crystal & space group & lab value & method & result \\
\hline
BaRu2O8 & C2/m, No. 12 & - & HSE06 hybrid DFT & electronic permittivity 3.28; refractive index 1.81; birefringence 0.080; reflectance below the gap 0.083; electronic polarisability 18.6 Å³ per formula unit \\
Sr4RhNbO8 & Cmmm & - & HSE06 hybrid DFT & electronic permittivity 4.46; refractive index 2.11; birefringence 0.064; reflectance below the gap 0.128; electronic polarisability 25.1 Å³ per formula unit \\
cubic scandium fluoride & - & refractive index 1.401 (at 589 nm) & r2SCAN meta-GGA & electronic permittivity 2.12; ionic permittivity 5.29; refractive index 1.46; birefringence 0.000; reflectance below the gap 0.035; electronic polarisability 4.25 Å³ per formula unit \\
Ca3(PO4)2 & R-3m & refractive index 1.701 (at 589 nm, in the basal plane, immersion method); Ca3(PO4)2 (α, P21/c): size of the birefringence 0.003 & HSE06 hybrid DFT & electronic permittivity 2.93; refractive index 1.71; birefringence 0.021; reflectance below the gap 0.069; electronic polarisability 13.8 Å³ per formula unit \\
γ-yttrium disilicate & - & Y2Si2O7 (phase not stated): refractive index 1.744 (at 589 nm, greatest principal value) & r2SCAN meta-GGA & electronic permittivity 3.09; ionic permittivity 6.09; refractive index 1.76; birefringence 0.055; reflectance below the gap 0.075; electronic polarisability 13.9 Å³ per formula unit \\
praseodymium chromate(V) (PrCrO4) & I4_1/amd, No. 141 & - & HSE06 hybrid DFT & electronic permittivity 3.91; refractive index 1.98; birefringence 0.186; reflectance below the gap 0.108; electronic polarisability 10.3 Å³ per formula unit \\
Sm3NS3 & Pnma & - & HSE06 hybrid DFT & electronic permittivity 6.19; refractive index 2.49; birefringence 0.048; reflectance below the gap 0.182; electronic polarisability 23.7 Å³ per formula unit \\
W2MoTe6 & P-6m2, No. 187 & - & HSE06 hybrid DFT & electronic permittivity 13.3; refractive index 3.64; birefringence 1.522; reflectance below the gap 0.324; electronic polarisability 45.8 Å³ per formula unit \\